Simulation summary

compound  space group  system  theory  remark  result  experiment
SiGe  Pmna  neutral Ge interstitial, under -3% of biaxial strain in the (001) plane, 32-atom cell, Ge-rich  DFT (LDA)  doubtful: it includes the strain energy of another functional's geometry  E<sub>f</sub> 3.3 eV  -
copper  Fm-3m  (111) surface, 12.6 Å thick  DFT-r2SCAN  -  electron work function 4.8 eV  work function = 4.94 eV (fcc, (111) face, photoemission spectral width with He I)
GaAl2N3  P3m1  neutral N vacancy (next to 1 Al and 3 Ga), 24-atom cell, from the pure elements  PET-OMat-S (machine-learned potential)  -  E<sub>f</sub> 2.9 eV  -
1T-PtSSe  -  two-dimensional (2D) nanosheet, 1 layer thick  rev-vdW-DF2  doubtful  IP 6.5 eV  -
Zr<sub>3</sub>C<sub>2</sub>  R-3c  (0001) surface, 10.7 Å thick  DFT-PBEsol  -  electron work function 4.4 eV  -
rocksalt zirconium mononitride  Fm-3m  (001) surface, 18.2 Å thick  DFT-PBE  -  electron work function 2.2 eV  ZrN (Fm-3m): work function = 3.9 eV
SO<sub>6</sub>I<sub>2</sub>  C2/c  -  HSE06@PBE  -  computed direct band gap 3.114 eV  -
Co<sub>2</sub>Ni  P-3m1  (0001) surface, 6.0 Å thick  vdW-DF2  doubtful: it includes the strain energy of another functional's geometry  surface formation energy 1.9 J m⁻²  -
L10 NiFe  P4/mmm  (110) surface, 7.0 Å film  RPBE  -  magnetization M 1.7 Bohr magnetons per atom  -
La<sub>2</sub>Sb  I4/mmm  (100) surface, 4.6 Å thick  SevenNet-0 (machine-learned potential)  -  surface formation energy 0.5 J m⁻²  -
ThCoSi<sub>3</sub>  I4mm  (100) surface, 8.3 Å thick  DFT-PBEsol  -  electron work function 3.9 eV  -
AgSbBr<sub>4</sub>  P2/m  -  PBE0@PBE  -  computed energy band gap 3.4 eV  -
Ga<sub>2</sub>Al<sub>2</sub>P<sub>3</sub>As  R3m  (11-20) surface, 9.8 Å thick  DFT-PBE  -  IP 5.4 eV  -
Ni<sub>2</sub>SeS  P-6m2  (11-20) surface, 5.4 Å thick  RPBE  -  density of states N(E) averaged over approximately E<sub>F</sub> ± 0.2 eV 0.837 states/eV per atom  -
C49 titanium disilicide  -  (001) surface, 7.2 Å thick  DFT-PBE  -  electron work function 4.4 eV  TiSi2 (Fddd): work function = 3.95 eV
PbSn<sub>3</sub>O<sub>4</sub>  Amm2  two-dimensional (2D) nanosheet, thickness of 2 layers  DFT (LDA)  -  cleavage energy 0.6 J m⁻²  -